formula, space group, case, method, remark, result, expt.
Ag2InGaSeTe3, P1, at 6 GPa, PBEsol, doubtful: this method may have relaxed the cell to another structure than the given one, frequency of the lowest Γ-point optical mode (negative values denote imaginary frequencies) 23.69 cm^-1, -
BaAl₂Se₂Te₂, Cccm, -, r2SCAN, -, frequency of the lowest Γ-point optical mode (negative values denote imaginary frequencies) 28.51 cm^-1; one-third of the trace of the high-frequency dielectric tensor 5.300; zero-frequency electronic refractive index (directional average) 2.302, -
Y₂Sc₃N₅, C2/m, -, PBEsol, -, frequency of the lowest Γ-point optical mode (negative values denote imaginary frequencies) 129.4 cm^-1, -
NbCdBr4, C2/m, -, HSE06+D3(BJ), -, frequency of the lowest Γ-point optical mode (negative values denote imaginary frequencies) 50.58 cm^-1, -
IrRh₅Ni₃, P31m, -, PET-OMat-S (machine-learned potential), -, frequency of the lowest Γ-point optical mode (negative values denote imaginary frequencies) 102.8 cm^-1, -
Hf₄AlPC₂, P6̄m2, on the lattice of Hf4InPC2, PET-MAD-S 1.6 (machine-learned potential), -, frequency of the lowest Γ-point optical mode (negative values denote imaginary frequencies) 65.86 cm^-1, -
CaZrIr2, P4/mmm, -4.5% biaxial strain in the (001) plane, HSE06, -, frequency of the lowest Γ-point optical mode (negative values denote imaginary frequencies) 89.76 cm^-1, -
Sn₄Se₃Te, R3̄m, +1.5% biaxial strain in the (0001) plane, GAM, -, frequency of the lowest Γ-point optical mode (negative values denote imaginary frequencies) -88.44 cm^-1, -
CuAl2-type CuIn₂, -, -, r2SCAN, -, frequency of the lowest Γ-point optical mode (negative values denote imaginary frequencies) 68.67 cm^-1, -
AlB4N5, I-4, -, PET-OMAD-S (machine-learned potential), -, frequency of the lowest Γ-point optical mode (negative values denote imaginary frequencies) 432.9 cm^-1; direction-averaged lattice contribution to the thermal conductivity at room temperature 158.8 W/(m K); in-plane (⊥ c) lattice thermal conductivity at room temperature 160.5 W/(m K); lattice thermal conductivity parallel to c (300 K) 155.4 W/(m K); average κ_L at room temperature (isotopically pure) 169.9 W/(m K), -
delafossite PdCoO₂, -, +2.4% biaxial strain in the (0001) plane, r2SCAN, -, frequency of the lowest Γ-point optical mode (negative values denote imaginary frequencies) 162.1 cm^-1, -
Rb5KO2Te, P4/mmm, -, HSE06, -, frequency of the lowest Γ-point optical mode (negative values denote imaginary frequencies) 42.13 cm^-1, -
BaHOI, P6₃mc, -, PBEsol, -, frequency of the lowest Γ-point optical mode (negative values denote imaginary frequencies) 14.37 cm^-1; one-third of the trace of the high-frequency dielectric tensor 3.536; zero-frequency electronic refractive index (directional average) 1.880; birefringence (n_e − n_o) 0.021, -
FeCo₄Ni, P3m1, -, EAM (force field), -, frequency of the lowest Γ-point optical mode (negative values denote imaginary frequencies) 63.27 cm^-1, -
VTaNb, P3m1, -, PET-OMat-S (machine-learned potential), -, frequency of the lowest Γ-point optical mode (negative values denote imaginary frequencies) 99.52 cm^-1, -
CaMg₂Sb₂O₈, P3̄, -, HSE06, -, frequency of the lowest Γ-point optical mode (negative values denote imaginary frequencies) 74.44 cm^-1, -
SbNTe, P2₁/c, +2% biaxial strain in the (001) plane, PET-OMat-S+D3(BJ) (machine-learned potential), doubtful: it relaxed to a cell whose proportions differ from the given one's by over 8%, frequency of the lowest Γ-point optical mode (negative values denote imaginary frequencies) -40.47 cm^-1, -
NbNi2, Immm, -, SOGGA, -, frequency of the lowest Γ-point optical mode (negative values denote imaginary frequencies) 172.6 cm^-1, -
Li3VSe2Te2, Cmm2, on the lattice of Li3NbSe2Te2, HSE06, -, frequency of the lowest Γ-point optical mode (negative values denote imaginary frequencies) 38.84 cm^-1, -
Sc₃Ni₂Zn, P4/mmm, -, HSE06, -, frequency of the lowest Γ-point optical mode (negative values denote imaginary frequencies) 91.22 cm^-1, -
Hf₃Se₄Te₂, C2/m, -, rVV10, -, frequency of the lowest Γ-point optical mode (negative values denote imaginary frequencies) 48.06 cm^-1, -
In₄Al₂As₃Sb₃, P3m1, -, PBEsol, -, frequency of the lowest Γ-point optical mode (negative values denote imaginary frequencies) 24.20 cm^-1; direction-averaged lattice contribution to the thermal conductivity at room temperature 6.604 W/(m K); in-plane (⊥ c) lattice thermal conductivity at room temperature 8.128 W/(m K); average κ_L at room temperature (isotopically pure) 6.618 W/(m K), -
Pt₃Hg₂, P3̄m1, -, HSE06, -, frequency of the lowest Γ-point optical mode (negative values denote imaginary frequencies) 30.64 cm^-1, -
antifluorite lithium oxide, -, +2.4% biaxial strain in the (110) plane, r2SCAN+D3(BJ)-ATM, -, frequency of the lowest Γ-point optical mode (negative values denote imaginary frequencies) 412.7 cm^-1; one-third of the trace of the high-frequency dielectric tensor 2.741; zero-frequency electronic refractive index (directional average) 1.655, "unstrained Li2O (Fm-3m): electronic permittivity 2.68 (infrared reflectivity), refractive index 1.644 (at 589.3 nm, 293 K)"